Calculated properties

We ran PET-OMat-S (machine-learned potential) on wurtzite CdSe (P63mc) (-1.5% biaxial strain in the (0001) plane) and found that its volume is 29 Å³ per atom. In experiments on unstrained CdSe (P63mc), the volume is 28.05 Å³/atom (diffraction).